{"compound": "KLaTl2I6", "space_group": "R3", "method": "revM06", "remark": "doubtful: it relaxed to a cell whose proportions differ from the given one's by over 8%", "calculated band gap [eV]": 5.6}
{"compound": "tetragonal ordered Mg0.2Hg0.8O", "space_group": "I-4", "method": "DFT-LDA", "volume [Å3/atom]": 16}
{"compound": "cubic LiRu2Si", "space_group": "Fm-3m", "system": "using the LiCo2Si cell parameters", "method": "r2SCAN meta-GGA", "calculated band gap [eV]": 0.0}
{"compound": "tetragonal CuO (cupric oxide)", "space_group": "P42/mmc", "method": "PET-OMAD-S (machine-learned potential)", "elastic constant C44 [GPa]": 6.20, "ν_VRH": 0.445, "observed": "CuO (C2/c): Poisson's ratio = 0.31 (polycrystal, measured elastic data extrapolated to full density)"}
{"compound": "Ni2PtMn", "space_group": "P4/mmm", "system": "on the lattice of Ni2PtPd", "method": "DFT (PBEsol)", "total magnetic moment per atom [μB per atom]": 1.2}
{"compound": "rhombohedral C5P4", "space_group": "R3c", "method": "HSE06+D3(BJ)", "volume [Å3/atom]": 21}
{"compound": "rhombohedral ScIn3Se6", "space_group": "R3m", "method": "r2SCAN+rVV10", "calculated lowest direct band-gap energy E_dir [eV]": 1.002}
{"compound": "monoclinic SnPb4S2Te3", "space_group": "Cm", "method": "r2SCAN meta-GGA", "B_0 [GPa]": 32}
{"compound": "InYO2", "space_group": "R-3m", "method": "DFT (PBEsol)", "DOS within ~0.2 eV of E_F [states/eV per atom]": 0.209, "mean Fermi speed [10⁵ m/s]": 5.338, "Voigt–Reuss–Hill shear modulus [GPa]": 37.33, "E_VRH [GPa]": 100.7, "elastic constant C11 [GPa]": 152.0, "elastic constant C12 [GPa]": 71.03}
{"compound": "tetragonal Tl3H2F", "space_group": "I4/mmm", "system": "using the K3H2F cell parameters", "method": "vdW-DF", "DOS within ~0.2 eV of E_F [states/eV per atom]": 0.107}
{"compound": "Cd2MgS2Te", "space_group": "Imm2", "method": "HSE06 hybrid DFT", "volume [Å3/atom]": 28}
{"compound": "monoclinic As2O2S", "space_group": "C2/c", "method": "r2SCAN meta-GGA", "remark": "doubtful: it relaxed to a cell whose proportions differ from the given one's by over 8%", "lowest Γ-point phonon frequency excluding acoustic modes (imaginary reported as negative) [cm-1]": 49.01, "average electronic part of the relative permittivity": 4.642, "orientationally averaged refractive index in the long-wavelength limit": 2.155}